| Crystal | Symmetry | System | experiment | Theory | Remark | Result |
|---|---|---|---|---|---|---|
| InGaO₃ II | - | - | - | DFT-PBE | - | hole effective mass mh* harmonically averaged over directions 1.570 m₀ |
| LuSi₂TaO₈ | I4̄ | - | - | DFT-PBEsol | - | hole effective mass mh* harmonically averaged over directions 1.523 m₀ |
| periclase (MgO) | - | P = 3 GPa | - | DFT-PBE | - | hole effective mass mh* harmonically averaged over directions 0.859 m₀ |
| MgCd₂ZnO₄ | P3m1 | - | - | DFT-PBE | - | hole effective mass mh* harmonically averaged over directions 0.353 m₀ |
| Ge₄SSeTe₂ | Pm | - | - | SCAN | doubtful: the gap is so narrow that the bands may be inverted | hole effective mass mh* harmonically averaged over directions 0.161 m₀ |
| Sc2YAlO6 | R3 | - | - | DFT (LDA) | doubtful | hole effective mass mh* harmonically averaged over directions 2.248 m₀ |
| Li₂TaNbO₆ | R3̄ | under uniaxial strain of -2% in the [11̄00] direction | - | DFT-PBEsol | doubtful | hole effective mass mh* harmonically averaged over directions 1.637 m₀ |
| MgSn₅O₆ | P4mm | +2.4% isotropic strain within the (001) plane | - | PBE+D3(BJ) | - | hole effective mass mh* harmonically averaged over directions 1.715 m₀; mean in-plane normal stress in the tension-positive convention 3.677 GPa |
| BaTaSbO₆ | F4̄3m | using the SrTaSbO₆ cell parameters | - | DFT-PBE | doubtful | hole effective mass mh* harmonically averaged over directions 1.443 m₀ |
| Na₂TiO₃ | C2/c | - | - | DFT-PBEsol | doubtful | hole effective mass mh* harmonically averaged over directions 1.437 m₀ |
| Sr2HfPbO6 | P4/mmm | - | - | DFT-PBEsol | doubtful | hole effective mass mh* harmonically averaged over directions 1.181 m₀ |
| zinc-blende CdS | F-43m | +1.5% biaxial strain in the (110) plane, other dimensions held | unstrained CdS (P63mc): hole mass = 0.8 m_e (density-of-states) | DFT-PBEsol | - | hole effective mass mh* harmonically averaged over directions 0.268 m₀; energy difference ΔE with respect to the unstrained lattice 3.936 meV/atom; mean in-plane normal stress in the tension-positive convention 1.958 GPa |
| BaSrTi₂O₆ | Cm | - | - | DFT-PBEsol | doubtful | hole effective mass mh* harmonically averaged over directions 1.143 m₀ |
| Pb₃ZrSn₂O₉ | Cmmm | - | - | DFT-PBEsol | doubtful | hole effective mass mh* harmonically averaged over directions 1.743 m₀ |
| Zn₃GaAlO₆ | R3m | under uniaxial strain of +1.5% in the [0001] direction | - | DFT-PBEsol | - | hole effective mass mh* harmonically averaged over directions 1.071 m₀; energy difference ΔE with respect to the unstrained lattice 1.722 meV/atom; uniaxial tensile stress (negative in compression) 3.588 GPa |
| Bi₄Ti₃O₁₂ | C2/m | - | - | GLLB-SC | - | hole effective mass mh* harmonically averaged over directions 1.774 m₀ |
| Ca₂TiZrO₆ | P4/mmm | - | - | DFT-PBE | doubtful | hole effective mass mh* harmonically averaged over directions 1.328 m₀ |
| CsKY2Cd2N4 | I-42m | +1.6% biaxial strain in the (001) plane | - | r2SCAN+rVV10 | - | hole effective mass mh* harmonically averaged over directions 1.872 m₀ |
| SnGeSi₂O₈ | P2/m | - | - | AM05 | - | hole effective mass mh* harmonically averaged over directions 1.335 m₀ |
| ScTlMo₂O₈ | P3̄m1 | under uniaxial strain of -1.2% in the [0001] direction | - | DFT-PBEsol | - | hole effective mass mh* harmonically averaged over directions 1.186 m₀; energy difference ΔE with respect to the unstrained lattice 0.412 meV/atom; uniaxial tensile stress (negative in compression) -0.419 GPa |
| Pb₃SnTe₄ | P4/mmm | -2.4% isotropic strain within the (001) plane | - | DFT-PBE | doubtful: the gap is so narrow that the bands may be inverted | hole effective mass mh* harmonically averaged over directions 0.068 m₀ |
| Na₂LiS₃ | Amm2 | +2% isotropic strain within the (001) plane | - | DFT-PBEsol | - | hole effective mass mh* harmonically averaged over directions 0.884 m₀; energy difference ΔE with respect to the unstrained lattice 2.790 meV/atom; mean in-plane normal stress in the tension-positive convention 1.228 GPa |
| ZnSn₃O₄ | I4mm | under uniaxial strain of +2% in the [001] direction | - | r2SCAN+D3(BJ) | - | hole effective mass mh* harmonically averaged over directions 1.002 m₀; energy difference ΔE with respect to the unstrained lattice 0.708 meV/atom; uniaxial tensile stress (negative in compression) 0.651 GPa |
| rhombohedral In₂O₃ | - | under uniaxial strain of +3% in the [0001] direction | - | DFT-PBE | doubtful | hole effective mass mh* harmonically averaged over directions 1.540 m₀ |
| Cu2AlGaO4 | P-3m1 | - | - | DFT-PBE | doubtful | hole effective mass mh* harmonically averaged over directions 3.411 m₀ |
| SiGe | P3m1 | +1% biaxial strain in the (10-10) plane | - | DFT-r2SCAN | - | hole effective mass mh* harmonically averaged over directions 0.134 m₀; energy difference ΔE with respect to the unstrained lattice 2.548 meV/atom; mean in-plane normal stress in the tension-positive convention 1.879 GPa |
| GaVO₄ | Pmc2₁ | - | - | DFT-PBE | - | hole effective mass mh* harmonically averaged over directions 2.644 m₀ |
| Sb₂Se₂Te | - | 2D form | - | DFT (LDA) | - | hole effective mass mh* harmonically averaged over directions 0.429 m₀ |
| YLaCl₆ | P6̄ | +2% isotropic strain within the (0001) plane | - | DFT-PBEsol | doubtful | hole effective mass mh* harmonically averaged over directions 1.124 m₀ |
| CuAlO₂ | Pna2₁ | - | CuAlO2 (delafossite 3R, R-3m): hole mass = 0.9 m_e (single crystal, in the basal plane, 300 K, ARPES) | WC | doubtful | hole effective mass mh* harmonically averaged over directions 5.958 m₀ |
| Pb2ZrHfO6 | P4mm | +1% biaxial strain in the (001) plane | - | DFT-PBE | - | hole effective mass mh* harmonically averaged over directions 0.679 m₀; energy difference ΔE with respect to the unstrained lattice 1.875 meV/atom; mean in-plane normal stress in the tension-positive convention 2.267 GPa |
| ordered Sn₀.₅Ge₀.₅N | Ima2 | +0.5% isotropic strain within the (001) plane | - | PW91 | - | hole effective mass mh* harmonically averaged over directions 0.616 m₀; energy difference ΔE with respect to the unstrained lattice 0.493 meV/atom; mean in-plane normal stress in the tension-positive convention 1.052 GPa |